Formula, Space group, Method, Remark, Result, lab value
C-type Gd₂O₃, -, optB86b-vdW, -, mean atomic volume 16 Å^3/atom, "volume = 15.80 Å³/atom (293 K, diffraction)"
Mg₇Si₄O₁₄(OH)₂, "C2, no. 5", SCAN, -, effective isotropic shear modulus μ 98.6 GPa; polycrystalline Young's modulus E 243 GPa; Poisson's ratio of a randomly oriented polycrystal 0.230, -
rock-salt CaO, Fm-3m, RPBE, without LO-TO splitting, top zone-centre optical mode 235 cm⁻¹, highest zone-centre phonon = 295 cm⁻¹ (infrared dielectric response)
Cs2Ba3(P2O7)2, P212121, vdW-DF-cx, -, E_f -2.7 eV/atom, -